Computed values

## yttrium platinum borocarbide (YPt2B2C) (I4/mmm)
DFT-LDA results
calculated bandgap: 0.00 eV
experiment: band gap = 0 eV (LuNi2B2C type, a metal, no gap)

## indium bismuthide (InBi) (P4/nmm)
HSE06+D3(BJ) results
calculated bandgap: 0.00 eV

## calcium squarate (CaC4O4) (I41/amd)
RS-DDH results
calculated bandgap: 7.08 eV

## Zn3Pd (I4/mmm)
HSE results
calculated bandgap: 0.00 eV

## wurtzite zinc telluride (P63mc), applied [0001]–[1-100] shear of +2.25%
LAK results
calculated bandgap: 2.06 eV
experiment: ZnTe (P63mc): band gap = 2.3 eV (nanostructure, micro-photoluminescence of single nanowires at room temperature)

## GaCuLa2 (Pmm2)
HSE results
calculated bandgap: 0.00 eV

## Zr6Al3CN2 (C2/m)
HSE12s results
calculated bandgap: 0.00 eV

## Al3P2As (P-4m2), under 1 GPa
HSE results
calculated bandgap: 2.10 eV